Simulation summary

| formula | space group | case | observed | method | remark | result |
|---|---|---|---|---|---|---|
| Hf2Al3 | Fdd2 | neutral Al interstitial, 30-atom cell, Hf-rich | - | WC | doubtful: it includes the strain energy of another functional's geometry | formation enthalpy 3.8 eV |
| MgZnSSe | P3m1 | - | - | PBEsol | - | static ε_r 8 |
| PtNiSi2 | Pmc21 | (010) surface, 11.7-Å-thick slab | - | PET-MAD-S 1.6 (machine-learned potential) | - | specific surface energy 2.3 J/m^2 |
| In2O3 | Pbcn | (010) surface, 11.1 Å film | - | SevenNet-0 (machine-learned potential) | - | specific surface energy 1.1 J/m^2 |
| CdHgBe2S4 | P3m1 | (11-20) surface, 9.3-Å-thick slab | - | PBE+D3(BJ) | - | computed minimum direct band gap 1.800 eV |
| InGaAlAs3 | P3m1 | - | - | SevenNet-0 (machine-learned potential) | - | volume per atom 26 A^3/atom |
| TaMoS4 | P-6m2 | - | - | PBE+D3(BJ) | - | lattice parameter along the a axis 3.228 angstrom; unit cell dimension c 12.01 angstrom |
| GaInO3 | R-3 | (0001) surface, 4.7-Å-thick slab | - | PBE0@PBE | - | IP 7.0 eV |
| Co | Fd-3m | - | Co (phase not stated): saturation moment per atom 1.72 μB (saturation moment) | LDA | - | total magnetic moment per atom 1.7 μ_B/atom |
| Bi2Sb2TeSe5 | - | two-dimensional (2D) nanosheet | - | HSE06 | - | computed band gap 1.1 eV |
| In2AsSb | P3m1 | (11-20) surface, 4.4-Å-thick slab | - | PBEsol | - | electron affinity (EA) 3.7 eV |
| Cs2S3 | Cc | Se substituting for S (4-fold site), 1 in 18 | - | PBE+D3 | doubtful: it includes the strain energy of another functional's geometry | substitutional energy 0.1 eV |
| gamma′-TiNi3 | - | - | TiNi3 (P63/mmc): volume 11.67 Å³/atom (diffraction) | r2SCAN | - | volume per atom 11 A^3/atom |
| In2GaAlN4 | Pm | - | - | PET-OMAD-S (machine-learned potential) | - | B_0 158 GPa |
| HfVO4 | Cmmm | - | - | PBE | - | density of states within about 0.2 eV of the Fermi energy 0.439 states/eV per atom; DOS spin polarization near E_F 100 %; highest spin moment of any atom 1.141 Bohr magnetons |
| InTe | - | two-dimensional (2D) nanosheet | - | r2SCAN | - | IP 5.7 eV |
| hexagonal Y2O2S | - | (11-20) surface, 5.6-Å-thick slab | - | HSE06@PBE | - | electron affinity (EA) 1.7 eV |
| Heusler Ni2MnSn | - | (110) surface, 6.3-Å-thick slab | - | MACE-MPA-0 (machine-learned potential) | - | specific surface energy 1.3 J/m^2 |
| Ga2AsCl | Pmn21 | (100) surface, 7.9-Å-thick slab | - | revPBE+D3(BJ) | - | IP 5.2 eV |
| ScBiSSeTe | - | two-dimensional (2D) nanosheet | - | HSE06 | doubtful | IP 5.9 eV |
| Ge7C | C2/m | V_C^{0} center, supercell of 32 atoms, under carbon-rich conditions | - | r2SCAN+rVV10 | doubtful: it includes the strain energy of another functional's geometry | formation enthalpy -0.6 eV |
| TaMoSe4 | P-6m2 | S_Se center (next to 3 Mo), 1 of 16 replaced | - | r2SCAN+rVV10 | - | density of states within about 0.4 eV of the Fermi energy 0.344 states/eV per atom |
| Hf2SSe2Te | Pm | - | - | r2SCAN+D3(BJ) | - | E_form -1.5 eV atom⁻¹ |
| RuNiGe2 | P21 | (100) surface, 14.3-Å-thick slab | - | PBE | - | specific surface energy 1.4 J/m^2 |
| KO3Cl | - | (010)-oriented film, approximately 11 Å thick, with S on the outermost O sites | - | PBEsol | - | nearest-neighbor distance averaged over all atoms 1.783 angstrom; separation of the outermost nuclei along the surface normal 11.55 angstrom; substituent–host NN distance in the slab 1.987 angstrom |
| Hg2SSe | P3m1 | (11-20) surface, 10.6 Å film | - | r2SCAN | - | specific surface energy 0.2 J/m^2 |
| Li2ClF | P4/mmm | - | - | PBEsol+D3(BJ) | - | E_form -2.4 eV atom⁻¹ |
| KZn2Ga2 | P4/nmm | (100) surface, 4.4-Å-thick slab | - | LDA | - | density of states within about 0.2 eV of the Fermi energy 0.413 states/eV per atom |
| AlBN2 | - | two-dimensional (2D) nanosheet | - | HSE06 | - | computed band gap 4.5 eV |
| Pt3Zn3Sn2 | Pmm2 | Al_Zn center (site 1 of 2), 16.7% Al doping | - | optB88-vdW | - | density of states within about 0.4 eV of the Fermi energy 0.350 states/eV per atom |
| Cu2ClBr | Pmc21 | - | - | PBEsol | - | computed band gap 0.5 eV |
| K4ZnCSe | R3m | (11-20) surface, 5.5 Å film | - | MACE-MPA-0 (machine-learned potential) | - | specific surface energy 0.1 J/m^2 |